Calculated properties

Mo2WNb in Fm-3m
functional: DFT-r2SCAN
volume: 16.2 Å³/atom

Ag2LaCa in Fm-3m
functional: DFT-r2SCAN
volume: 26.3 Å³/atom

SnIr in P6/mmm
functional: DFT-r2SCAN
volume: 19.8 Å³/atom
measured: SnIr (P63/mmc): volume = 19.05 Å³/atom (diffraction)

PbCl3 in Pmmn
functional: r²SCAN+rVV10
volume: 26.9 Å³/atom

Ti2NpLi3Se6 in C2/m
functional: DFT-r2SCAN
volume: 21.0 Å³/atom

Na3Rh(NO2)6 (sodium hexanitrorhodate(III)) in R-3m
functional: DFT-r2SCAN
volume: 12.2 Å³/atom
measured: volume = 12.32 Å³/atom (diffraction)

Mg4ScY3 in P4/mmm
functional: DFT-r2SCAN
volume: 26.6 Å³/atom

Sc8P4S3 in C2/m
functional: DFT-r2SCAN
volume: 19.2 Å³/atom

Ti2WRh in P4/mmm
functional: DFT-r2SCAN
volume: 15.3 Å³/atom

Ga2PdMgLa in Imm2
functional: DFT-r2SCAN
volume: 20.9 Å³/atom

Hf2SnC in R-3m
functional: DFT-r2SCAN
volume: 17.5 Å³/atom

PrSrIO6 in P-31c
functional: DFT-r2SCAN
volume: 15.8 Å³/atom

NiGeAsO6 in P-31c
functional: r²SCAN+U
volume: 9.7 Å³/atom

RhNb2Te6 in C2/m
functional: r²SCAN+rVV10
volume: 26.5 Å³/atom

PtInF7 in P21/c
functional: DFT-r2SCAN
volume: 12.7 Å³/atom

Co3(AsO4)2 (cobalt arsenate) in P2_1/c
functional: r²SCAN+U
volume: 11.2 Å³/atom

MoTi2 in Pnma
functional: DFT-r2SCAN
volume: 16.4 Å³/atom

Ac3YTl4S8 in R-3m
functional: r²SCAN+rVV10
volume: 29.6 Å³/atom

Ga2Cu2Ni5 in C2/m
functional: DFT-r2SCAN
volume: 11.3 Å³/atom

Pt4Ni3Mo2 in C2/m
functional: DFT-r2SCAN
volume: 13.7 Å³/atom

Ir2MgSr2 in Immm
functional: DFT-r2SCAN
volume: 24.0 Å³/atom

ZrTe6Cl6 in Pbcm
functional: r²SCAN+rVV10
volume: 30.4 Å³/atom
measured: volume = 30.28 Å³/atom (diffraction)

Ba2CuP2O8 in C2/m
functional: DFT-r2SCAN
volume: 16.0 Å³/atom

NbRb2Cl4F2 in C2/m
functional: r²SCAN+rVV10
volume: 25.2 Å³/atom